{"compound": "Ge₃SiO₈", "space_group": "C2/m, #12", "method": "WC", "theoretical band gap [eV]": 2.20}
{"compound": "Ca₂ScVO₆", "space_group": "I4/m, #87", "system": "biaxial ε∥ = +1%, (001) plane", "method": "r2SCAN+rVV10", "strain energy per atom [meV/atom]": 2.095, "mean biaxial stress (tension positive) [GPa]": 2.915}
{"compound": "WTiCN", "space_group": "P3̄m1, #164", "system": "biaxial ε∥ = +1.5%, (0001) plane", "method": "PBEsol", "atomic volume [Å³/atom]": 10.3}
{"compound": "NaAg₂SbS₄", "space_group": "I4̄2m, #121", "method": "PBE", "remark": "doubtful", "harmonic mean of the directional hole effective masses [m_e]": 0.821}
{"compound": "Pb₂ZrRuO₆", "space_group": "P4mm, #99", "system": "at a pressure of 8 GPa", "method": "revTPSS", "remark": "doubtful: it includes the strain energy of another functional's geometry", "H − H(Fm3̄m) [meV/atom]": 34.65}
{"compound": "InSbO₄", "space_group": "P4̄m2, #115", "system": "at a pressure of 2 GPa", "method": "PBEsol", "remark": "doubtful", "electronic DOS in a window of about ±0.2 eV centered on the Fermi energy [states/eV per atom]": 0.024}
{"compound": "Cs₂HgBr₄", "space_group": "P2₁, #4", "method": "HSE06@PBE", "theoretical band gap [eV]": 3.55}
{"compound": "α-Al₂O₃", "method": "SevenNet-l3i5 (machine-learned potential)", "atomic volume [Å³/atom]": 8.8, "observed": "volume = 8.50 Å³/atom (diffraction)"}
{"compound": "AgAu2", "space_group": "Immm", "system": "-1.5% biaxial strain in the (001) plane", "method": "EAM (force field)", "strain energy per atom [meV/atom]": 4.429, "mean biaxial stress (tension positive) [GPa]": -2.807}
{"compound": "Zr₃N₂O₃", "space_group": "Cmcm, #63", "system": "biaxially strained by +2.4% in the (001) plane, cell otherwise fixed", "method": "SevenNet-0 (machine-learned potential)", "strain energy per atom [meV/atom]": 19.08, "mean biaxial stress (tension positive) [GPa]": 8.138}
{"compound": "Bi₂Se", "space_group": "P3̄m1, #164", "method": "PBE+D3", "theoretical band gap [eV]": 0.00}
{"compound": "Zr₃CN₂", "space_group": "C2/m, #12", "system": "uniaxially strained by +3% along [100]", "method": "PBE", "maximum first-shell C–neighbour separation r_max [angstrom]": 2.363, "mean lateral strain ε_lat [%]": -0.670}
{"compound": "NaMgNdHg", "space_group": "F4̄3m, #216", "system": "uniaxially strained by +1% along [001]", "method": "r2SCAN", "remark": "not the ground state", "net spin moment [μB/atom]": 1.13}
{"compound": "TiV₂NbO₈", "space_group": "C2/m, #12", "method": "PET-OMat-S (machine-learned potential)", "atomic volume [Å³/atom]": 11.1}
{"compound": "CeAg₂Ge₂", "space_group": "I4/mmm, #139", "system": "at the lattice parameters of CeNi₂Ge₂", "method": "AM05", "remark": "doubtful", "electronic DOS in a window of about ±0.2 eV centered on the Fermi energy [states/eV per atom]": 0.942}
{"compound": "Sn₃Ge₃N₈", "space_group": "Pm, #6", "method": "PBE", "remark": "doubtful: it includes the strain energy of another functional's geometry", "ΔHf [eV per atom]": 0.20}
{"compound": "Co2WMoO8", "space_group": "P2", "system": "-3.6% uniaxial strain along [100]", "method": "HSE03", "net spin moment [μB/atom]": 0.33}
{"compound": "Mn2SeSO8", "space_group": "Amm2", "method": "PBE", "net spin moment [μB/atom]": 0.83}
{"compound": "KNi₂Hg₉", "space_group": "P6/mmm, #191", "method": "PBEsol", "remark": "doubtful: it relaxed to a cell whose proportions differ from the given one's by over 8%", "atomic volume [Å³/atom]": 20.4}
{"compound": "TlAlH₄", "space_group": "I4/mcm, #140", "method": "PBE", "atomic volume [Å³/atom]": 12.1}
{"compound": "Sn₂Cd₂Se₃Te", "space_group": "P4/mmm, #123", "system": "at the lattice parameters of Sn₂Ge₂Se₃Te", "method": "r2SCAN", "electronic DOS in a window of about ±0.2 eV centered on the Fermi energy [states/eV per atom]": 0.162}
{"compound": "GeSn₂N₄", "space_group": "P2₁/m, #11", "method": "r2SCAN", "remark": "doubtful", "harmonic mean of the directional hole effective masses [m_e]": 4.283}
{"compound": "Zr₃Ge₃N₈", "space_group": "R3, #146", "system": "biaxial ε∥ = +2%, (0001) plane", "method": "r2SCAN", "theoretical band gap [eV]": 2.35}
{"compound": "Hf₂ZrCN₂", "space_group": "P3̄m1, #164", "system": "uniaxially strained by +3% along [0001]", "method": "r2SCAN", "theoretical band gap [eV]": 0.00}
{"compound": "SnGe3Se4", "system": "sheet, -0.8% biaxial strain in its plane", "method": "PBE+SOC", "harmonic mean of the directional hole effective masses [m_e]": 0.181}
{"compound": "InAlP₂", "space_group": "R3m, #160", "system": "ε = +2.4% along [112̄0], all other strain components zero", "method": "LDA", "CBM effective mass [m_e]": 0.37}
{"compound": "Mg₃ZnO₄", "space_group": "Pm3̄m, #221", "method": "rigid-ion Morse (force field)", "relative energy E_rel (reference: P4/mmm structure) [meV/atom]": 0.59}
{"compound": "In₄PAs₂Sb", "space_group": "Pmm2, #25", "method": "PBE", "a-axis length [angstrom]": 4.406, "unit-cell parameter b [angstrom]": 8.849, "lattice constant c [angstrom]": 6.233, "mass per unit volume [g/cc]": 5.207, "nearest-neighbor distance averaged over all atoms [angstrom]": 2.658}
{"compound": "PdNiGe₂", "space_group": "Pmn2₁, #31", "method": "LDA", "ΔHf [eV per atom]": -0.41}
{"compound": "WSe₂", "system": "2D form", "method": "LAK", "ionization energy [eV]": 5.20}
{"compound": "In₅Ga₂P₄As₃", "space_group": "R3m, #160", "system": "biaxial ε∥ = +2%, (112̄0) plane", "method": "PBE", "lattice constant c [angstrom]": 73.64, "mass per unit volume [g/cc]": 4.684, "nearest-neighbor distance averaged over all atoms [angstrom]": 2.568, "shortest center-to-vertex distance in the Ga coordination polyhedron [angstrom]": 2.518, "maximum first-shell Ga–neighbour separation r_max [angstrom]": 2.573, "lattice strain Δd/d0 of the (112̄0) planes [%]": -1.221}
{"compound": "wurtzite ZnS", "space_group": "P6₃mc, #186", "system": "uniaxially strained by +3% along [11̄00]", "method": "PET-OMAD-S (machine-learned potential)", "strain energy per atom [meV/atom]": 4.993, "uniaxial stress (tension positive) [GPa]": 2.794}